DFT results

PbGe5Si2 (P3m1, trigonal)
functional: GFN1-xTB (tight binding)
density of states within about 0.2 eV of the Fermi level: 0.104 states/eV per atom

Ca2Rh3 (Immm)
functional: BEEF-vdW
density of states within about 0.2 eV of the Fermi level: 0.914 states/eV per atom
spin polarisation near the Fermi level: -37.09 %
largest spin moment on one atom: 0.409 μB

Ta2NbSb (P42/mmc, tetragonal)
functional: SCAN
density of states within about 0.2 eV of the Fermi level: 0.470 states/eV per atom

La2YGa (P4/mmm, tetragonal), on the lattice of La2YSn
functional: DFT-HSE06
remark: doubtful
density of states within about 0.2 eV of the Fermi level: 0.779 states/eV per atom

Rh3PdGa2 (P2/m, monoclinic)
functional: DFT (LDA)
density of states within about 0.2 eV of the Fermi level: 0.708 states/eV per atom

Re3Si4 (I4/mmm), on the lattice of Mn3Si4
functional: DFT-PBEsol
density of states within about 0.2 eV of the Fermi level: 0.276 states/eV per atom

Ga2NAs (P3m1, trigonal)
functional: DFT (LDA)
density of states within about 0.2 eV of the Fermi level: 0.135 states/eV per atom

MnPd2PtO6 (Cmmm, orthorhombic), +1.5% biaxial strain in the (001) plane
functional: TASK
density of states within about 0.2 eV of the Fermi level: 0.328 states/eV per atom
spin polarisation near the Fermi level: -20.05 %
largest spin moment on one atom: 4.370 μB

Ti2SnS2Se4 (P3m1, trigonal)
functional: rVV10
density of states within about 0.2 eV of the Fermi level: 0.195 states/eV per atom
shear modulus (Hill average): 20.82 GPa
Young's modulus (Hill average): 52.69 GPa
elastic constant C11: 111.8 GPa
elastic constant C12: 29.01 GPa
elastic constant C13: 15.47 GPa

tetrataenite (NiFe), +2.4% shear strain between [001] and [100]
functional: DFT (LDA)
density of states within about 0.2 eV of the Fermi level: 0.746 states/eV per atom
mean Fermi velocity: 3.882 10⁵ m/s
spin polarisation near the Fermi level: -4.01 %
largest spin moment on one atom: 2.305 μB
energy relative to the unstrained cell: 3.008 meV/atom
shear stress: 3.890 GPa
measured: unstrained NiFe (alloy, Fm-3m): ordered moment = 2.6 μB (for Fe, neutron diffuse scattering)

Y2C electride (R-3m, rhombohedral)
functional: DFT-HSE06
density of states within about 0.2 eV of the Fermi level: 0.590 states/eV per atom
mean Fermi velocity: 2.274 10⁵ m/s

Au2HgSnTe4 (I-42m, tetragonal)
functional: optB88-vdW
density of states within about 0.2 eV of the Fermi level: 0.213 states/eV per atom

ZnYSn2 (I4/mmm)
functional: r²SCAN+D3(BJ)+SOC
density of states within about 0.2 eV of the Fermi level: 0.357 states/eV per atom
mean Fermi velocity: 8.823 10⁵ m/s

CaZnSi (C2/m, monoclinic)
functional: WC
density of states within about 0.2 eV of the Fermi level: 0.290 states/eV per atom

Ta2NbSiC4 (P3m1, trigonal)
functional: SCAN
density of states within about 0.2 eV of the Fermi level: 0.453 states/eV per atom

ScPd5Sb (P4/mmm)
functional: HSE12s+SOC
density of states within about 0.2 eV of the Fermi level: 0.152 states/eV per atom

WP2 (C2/m, monoclinic), +1.5% biaxial strain in the (100) plane
functional: DFT-HSE06
density of states within about 0.2 eV of the Fermi level: 0.164 states/eV per atom
energy relative to the unstrained cell: 8.302 meV/atom
mean in-plane stress, positive in tension: 6.026 GPa

ZrTaS4 (Cm, monoclinic)
functional: HISS
density of states within about 0.2 eV of the Fermi level: 0.555 states/eV per atom

TaMo2 (Cmcm)
functional: HISS
density of states within about 0.2 eV of the Fermi level: 0.334 states/eV per atom

Y2Sc6C (Fm-3m, cubic)
functional: DFT-PBEsol
density of states within about 0.2 eV of the Fermi level: 1.683 states/eV per atom
shear modulus (Hill average): 20.73 GPa
Young's modulus (Hill average): 54.69 GPa
elastic constant C11: 63.41 GPa
elastic constant C12: 43.88 GPa
elastic constant C44: 34.13 GPa

TiVAl2 (P4/mmm, tetragonal)
functional: DFT-PBEsol
density of states within about 0.2 eV of the Fermi level: 0.728 states/eV per atom
mean Fermi velocity: 3.246 10⁵ m/s
Drude plasma energy (mean over directions): 4.478 eV
Drude plasma energy (in the basal plane): 4.267 eV
Drude plasma energy (along c): 4.873 eV
resistivity times mean free path, ρλ (mean over directions): 10.50 10⁻¹⁶ Ω m²

PdRh2Ga3 (P4/mmm, tetragonal)
functional: DFT (LDA)
density of states within about 0.2 eV of the Fermi level: 0.377 states/eV per atom

Cr2Mn3Al (P4/mmm, tetragonal)
functional: DFT-HSE06
density of states within about 0.2 eV of the Fermi level: 0.219 states/eV per atom
shear modulus (Hill average): 178.3 GPa
Young's modulus (Hill average): 435.9 GPa
elastic constant C11: 549.2 GPa
elastic constant C12: 126.7 GPa
elastic constant C13: 131.7 GPa

PtTe2 (P-3m1, trigonal), +1% uniaxial strain along [11-20]
functional: r²SCAN+SOC
density of states within about 0.2 eV of the Fermi level: 0.392 states/eV per atom
mean Fermi velocity: 4.864 10⁵ m/s
energy relative to the unstrained cell: 0.888 meV/atom
uniaxial stress, positive in tension: 1.052 GPa